LDA run on ordered Hf0.5Ti0.5O2 [P2_1/m] (remark: doubtful: it includes the strain energy of another functional's geometry) finished: formation energy = -3.65 eV/atom [experiment: HfTiO4 (orthorhombic alpha-PbO2 type, disordered, Pbcn): formation enthalpy -2034 kJ/mol (powder, 298 K, oxide-melt solution calorimetry with tabulated oxide enthalpies)]